With HSE06+D3(BJ), we obtain for silicon phosphide (C2/m, no. 12) a calculated smallest direct gap of 1.669 eV. In the lab, SiP (Cmc21) shows a band gap of 1.71 eV.

With DFT (PBEsol), we obtain for Mn2Ni3Au3 intermetallic (Pmmm, no. 47) an atomic volume of 14 Å3/atom.

With r2SCAN meta-GGA, we obtain for Sn2Hg2ZnSe5 (I-4m2) an atomic volume of 31 Å3/atom.

With PET-OMAD-S (machine-learned potential), we obtain for Pd8Sn3 intermetallic (C2/m, no. 12) (uniaxial strain ε = +3% along [100]) an elastic strain energy of 2.766 meV per atom and a stress along the uniaxial loading direction (positive for tension) of 1.800 GPa.

Calculations on Ag4Ir5 intermetallic (I4/mmm, no. 139) with DFT (PBEsol) yield an electronic density of states near the Fermi level (within about 0.2 eV) of 0.709 states/eV per atom.

Calculations on MnCo4Al2In intermetallic (Pmmm, no. 47) with r2SCAN meta-GGA (remark: doubtful) yield an atomic volume of 12 Å3/atom.

Calculations on the titanium zirconium vanadium telluride TiZrVTe6 (Cm, no. 8) with MS-PBEl yield an electronic density of states near the Fermi level (within about 0.2 eV) of 0.313 states/eV per atom, a spin polarization P close to the Fermi level of 30.21 % and a largest local magnetic moment (spin contribution) of 1.771 μB.

Calculations on Pt3Ir2Al (Cmmm) with DFT (PBEsol) yield a lowest Γ-point phonon frequency excluding acoustic modes (imaginary reported as negative) of 41.91 1/cm.

Calculations on MgTe (R3m) with r2SCAN meta-GGA yield an atomic volume of 34 Å3/atom. When MgTe (P63mc) is measured, the volume is 32.42 Å³/atom (diffraction).

Calculations on C10H8Br2Cl2N2Pd (P-1) (at 1 GPa) with sX-LDA yield a calculated smallest direct gap of 3.684 eV and a harmonic average of the effective mass of holes over crystal directions of 1.587 m_e.

With DFT (PBEsol), we obtain for Ga4Cu8Mn2TiZr (I4/mmm, no. 139) an E_form of -0.1 eV per atom.

Calculations on BeCuGaSe3 (Cc) with HSE06 hybrid DFT yield a calculated smallest direct gap of 2.115 eV.